Computed values

crystal	symmetry	case	experiment	method	remark	result
ilmenite-type MnSnO3	-	-	volume 12.02 Å³/atom (diffraction)	LDA	not the ground state	V/N 11.7 Å³/atom
InCl3	-	sheet, on the lattice of InBr3	-	PBEsol	-	E_vac − E_VBM 8.24 eV
ZrBi2PbO6	R3	R3-type order, 20% pairs of dissimilar atoms	-	LDA	-	mass density 8.816 g cm⁻³; mean nearest-neighbor separation 2.186 angstrom; a-axis length 5.866 angstrom; lattice parameter c 30.81 angstrom
ferroselite (iron diselenide)	-	-	volume 16.48 Å³/atom (50 K, diffraction)	MACE-MPA-0 (machine-learned potential)	-	V/N 16.3 Å³/atom
InGaPAs	P3m1	+3.6% shear strain between [1-100] and [11-20]	-	PET-OMAD-S (machine-learned potential)	-	E_strain 2.783 meV/atom; shear stress 1.023 GPa
Ba2FeNbO6	P4/mmm	-	-	PBE	-	a-axis length 4.032 angstrom; lattice parameter c 8.415 angstrom; mass density 6.305 g cm⁻³; mean nearest-neighbor separation 2.157 angstrom; smallest first-neighbour distance of oxygen 1.972 angstrom; longest O bond length in the first coordination shell 2.016 angstrom
Ga2NiPt	P4/mmm	-	-	PBEsol	-	theoretical VBM–CBM gap 0.00 eV
2H-WSSe	P63mc	+3% shear, axes [1-100] and [11-20]	-	PET-MAD-S 1.6+D3(BJ) (machine-learned potential)	-	min. optical phonon freq. at Γ (imag. as negative) 19.36 cm⁻¹
TiSnBa2O6	Fm-3m	(001) in-plane biaxial strain of +2%	-	PET-OMat-S+D3(BJ) (machine-learned potential)	-	V/N 14.0 Å³/atom
Au2Ag7Sn3	Amm2	-	-	PBEsol	doubtful	DOS near EF (about ±0.4 eV) 0.283 states/eV per atom
MnCdSe2	Cm	+1.6% biaxial strain parallel to (010), zero out-of-plane strain	-	LDA	-	theoretical VBM–CBM gap 0.81 eV
sylvite (potassium chloride)	-	-	band gap 8.5 eV (NaCl structure, approximate value)	PBE+D3(BJ)	-	theoretical minimum vertical band gap 5.322 eV
L11 AgPt	-	-	-	PBE	-	V/N 16.4 Å³/atom
Hg4RbAs3	P4/mmm	-	-	PET-OMat-S (machine-learned potential)	doubtful: it relaxed to a cell whose proportions differ from the given one's by over 8%; without LO-TO splitting	ω_max(Γ) 175 cm⁻¹
brannerite-type MnV2O6	C2/m	-	a = 9.301, b = 3.532, c = 6.752 Å (powder XRD, on the paper's own axes)	PBEsol	-	a-axis length 9.267 angstrom; b lattice parameter 3.496 angstrom; lattice parameter c 6.560 angstrom; mass density 4.314 g cm⁻³; mean nearest-neighbor separation 1.762 angstrom; lattice parameter β (conventional cell) 113.7 °
SnGeSi2O8	Cmm2	(100) in-plane biaxial strain of -0.8%	-	PBEsol	-	longest Sn bond length in the first coordination shell 2.011 angstrom; strain component in the direction normal to (100) 0.319 %